{"compound": "strontium cobalt tungstate (Sr₂CoWO₆)", "space_group": "P-1, No. 2", "method": "r²SCAN+U", "mean atomic volume [Å3/atom]": 12, "observed": "Sr2CoWO6 (P21/c): volume 12.39 Å³/atom (diffraction)"}
{"compound": "TaRh₃H", "space_group": "Pm-3m, No. 221", "method": "DFT-PBE", "mean atomic volume [Å3/atom]": 12}
{"compound": "A-site-ordered perovskite BaLaCo2O6", "space_group": "P4/mmm", "method": "DFT-r2SCAN", "mean atomic volume [Å3/atom]": 12}
{"compound": "Sc₂ZrNi₄Si₄", "space_group": "Immm, No. 71", "method": "DFT-PBE", "mean atomic volume [Å3/atom]": 14}
{"compound": "ThRhP", "space_group": "P-3m1, No. 164", "method": "DFT-r2SCAN", "mean atomic volume [Å3/atom]": 20}
{"compound": "Ni₃CuBe₂Si₂", "space_group": "P-4m2, No. 115", "method": "DFT-r2SCAN", "mean atomic volume [Å3/atom]": 10}
{"compound": "Mn₂ZrN₂", "space_group": "C2/m, No. 12", "method": "r²SCAN+rVV10", "mean atomic volume [Å3/atom]": 12}
{"compound": "Ni₃Be₄B₃", "space_group": "P6₃mc, No. 186", "method": "DFT-PBE", "mean atomic volume [Å3/atom]": 8}
{"compound": "Gd₂CF₂", "space_group": "P-3m1, No. 164", "method": "DFT-r2SCAN", "mean atomic volume [Å3/atom]": 15}
{"compound": "MnFeF5", "space_group": "P321", "method": "r²SCAN+U", "mean atomic volume [Å3/atom]": 17}
{"compound": "PI4Cl3", "space_group": "P21/m", "method": "r²SCAN+D4", "mean atomic volume [Å3/atom]": 44}
{"compound": "FeZrCl₆", "space_group": "P312, No. 149", "method": "r²SCAN+U", "mean atomic volume [Å3/atom]": 27, "observed": "FeZrCl6 (P-31c): volume 25.20 Å³/atom (diffraction)"}